Computed values

compound	symmetry	theory	volume [Å³/atom]	experimental value
hexagonal NdDy3 intermetallic	P63/mmc	r2SCAN+rVV10	32.5	-
Tl4ZrS4	P-1	r2SCAN+rVV10	26.3	volume = 26.31 Å³/atom (296 K, diffraction)
orthorhombic CaMgPd intermetallic	Pnma	r2SCAN+rVV10	22.1	-
triclinic Ag2HgSnSe3S	P1	r2SCAN+rVV10	26.2	-
trigonal BaNiTeO6	P312	r2SCANh	14.2	-
rhombohedral K2Hf(BO3)2	R-3m	HSE	13.0	-
monoclinic Y15CrO16(O2)8	Cm	r²SCAN	12.7	-
Pt2Ge5	C2/c	r²SCAN	17.8	-